crystal	symmetry	system	functional	result	experiment
orthorhombic RuB₂	-	+1% axial strain in the [001] direction	SCAN	calculated band gap 0.00 eV	unstrained RuB2 (orthorhombic layered, puckered boron honeycomb, Pmmn): band gap 0 eV (metallic, no gap)
LaFeSi	P4/nmm	at 5 GPa	r²SCAN	mean atomic volume 18.6 Å3/atom	-